Calculated properties

| formula | space group | case | measured | theory | remark | result |
|---|---|---|---|---|---|---|
| CGe₂Pb₅ | I-42m | - | - | PET-MAD-S 1.6 (machine-learned potential) | - | compression modulus 49 GPa |
| AgTl₂TaO₄ | Cm | - | - | DFT-HSE06 | - | calculated bandgap energy 3.47 eV |
| B20 CoSi | P213 | +3% uniaxial strain along [111] | unstrained CoSi (P213): highest zone-centre phonon 420 cm⁻¹ (single crystal, infrared reflectivity) | GFN1-xTB (tight binding) | without LO-TO splitting | top zone-centre optical mode 409 cm-1 |
| NaLi2MoF6 | R-3 | -3% uniaxial strain along [0001] | - | LC-ωPBE | - | total magnetic moment per atom 0.30 μB per atom |